According to PBEsol+SOC, UAsS in I4/mmm (remark: doubtful) has an average DOS within approximately ±0.2 eV of the Fermi level of 1.304 states/eV per atom, a largest single-site spin moment (m_max) of 1.421 μB and a largest single-atom μ_orb (magnitude) of 1.825 μB. In experiments on UAsS (P4/nmm), the ordered moment is 1.24 μB (for U, 4 K, neutron powder diffraction).

At the HSE level, a (001) slab of ZrPdSn in Pnma (11.8 Å thick film) shows an average DOS within approximately ±0.2 eV of the Fermi level of 0.568 states/eV per atom.

According to DFT-LDA, a (100) slab of Y4SiAs2Se in I-4m2 (14.3 Å thick film) has an average DOS within approximately ±0.2 eV of the Fermi level of 0.176 states/eV per atom.

According to HSE, the (100) surface of PdCuIn4 in I422 (6.6 Å film) (remark: doubtful) has an average DOS within approximately ±0.2 eV of the Fermi level of 0.356 states/eV per atom.

At the GGA-PBEsol level, a (001) slab of HfPdAu2 in Pmmn (20.0 Å thick film) shows an average DOS within approximately ±0.2 eV of the Fermi level of 0.506 states/eV per atom.

At the GGA-PBEsol level, a (100) film of Ti2Pd2In (slab thickness of about 11 Å, indexed in the ordered cell, Pd atoms nearest the surface replaced with Cu) (remark: doubtful: the cells may be in different spin or electronic states, so their differences needn't come from the stated change) shows an average DOS within approximately ±0.2 eV of the Fermi level of 1.049 states/eV per atom.

According to mBEEF, a (110) film of TiRuRhZn (approx. thickness 8 Å, Ni instead of the outermost Rh) (remark: doubtful) has an average DOS within approximately ±0.2 eV of the Fermi level of 0.597 states/eV per atom.

At the HSE level, a (100) slab of V4Pd in Fmmm (7.7 Å thick film) shows an average DOS within approximately ±0.2 eV of the Fermi level of 0.744 states/eV per atom.

According to vdW-DF2, the (110) surface of Y3RuAu2 in P4/mmm (9.8 Å film) has an average DOS within approximately ±0.2 eV of the Fermi level of 0.830 states/eV per atom.

At the r²SCAN level, a (110) slab of Pt3Ni7 in Pmm2 (8.4 Å thick film) shows an average DOS within approximately ±0.2 eV of the Fermi level of 0.960 states/eV per atom, a spin polarization near the Fermi level of -64.79 % and a largest single-site spin moment (m_max) of 1.105 μB.

At the r²SCAN level, a (110) slab of LiMoOsAl in F-43m (8.5 Å thick film) shows an average DOS within approximately ±0.2 eV of the Fermi level of 0.650 states/eV per atom.

According to r²SCAN, the (11-20) surface of Mn3Co3Si2 in R3m (9.8 Å film) has an average DOS within approximately ±0.2 eV of the Fermi level of 0.289 states/eV per atom, a spin polarization near the Fermi level of 63.72 % and a largest single-site spin moment (m_max) of 3.939 μB.

At the HSE level, Y2RhSi2 in C2/m shows an average DOS within approximately ±0.2 eV of the Fermi level of 0.478 states/eV per atom.

At the HSE level, a (10-10) slab of TaNiSi in P-62m (21.2 Å thick film) shows an average DOS within approximately ±0.2 eV of the Fermi level of 0.394 states/eV per atom.

According to PBEsol+SOC, a (100) slab of EuZn2Sn2 in P4/nmm (4.5 Å thick film) (remark: doubtful) has an average DOS within approximately ±0.2 eV of the Fermi level of 1.009 states/eV per atom.

At the GGA-PBEsol level, a (010) slab of TaNiP in Pnma (3.6 Å thick film) shows an average DOS within approximately ±0.2 eV of the Fermi level of 0.647 states/eV per atom.

At the r²SCAN level, the (101) surface of Zr3Au2In in P4/mmm (12.0 Å film) shows an average DOS within approximately ±0.2 eV of the Fermi level of 0.961 states/eV per atom.

According to r²SCAN, Sc2AgGa2 in C2/m has an average DOS within approximately ±0.2 eV of the Fermi level of 0.512 states/eV per atom.

At the BEEF-vdW level, a (101) slab of Fe4Zn3 in I4/mmm (8.6 Å thick film) shows an average DOS within approximately ±0.2 eV of the Fermi level of 0.792 states/eV per atom, a spin polarization near the Fermi level of -38.37 % and a largest single-site spin moment (m_max) of 2.743 μB.

According to r2SCAN+SOC, the (010) surface of LaPdCuSn2 in P21/m (6.7 Å film) has an average DOS within approximately ±0.2 eV of the Fermi level of 0.701 states/eV per atom.

At the vdW-DF3-opt1 level, ScIrBi in F-43m shows an average DOS within approximately ±0.2 eV of the Fermi level of 0.874 states/eV per atom and an average vF of 3.781 10⁵ m/s.

At the BEEF-vdW level, a (010) slab of Ru3Co2Ni2 in Cm (3.9 Å thick film) shows an average DOS within approximately ±0.2 eV of the Fermi level of 1.502 states/eV per atom, a spin polarization near the Fermi level of -16.55 % and a largest single-site spin moment (m_max) of 1.710 μB.

At the r²SCAN level, a (0001) film of Ti4Al3 (thickness ≈ 11 Å) (remark: doubtful: the cells may be in different spin or electronic states, so their differences needn't come from the stated change) shows an average DOS within approximately ±0.2 eV of the Fermi level of 0.906 states/eV per atom.

According to r2SCAN+SOC, a (100) slab of BaCuSe2 in P4/nmm (9.1 Å thick film) (remark: doubtful) has an average DOS within approximately ±0.2 eV of the Fermi level of 0.456 states/eV per atom.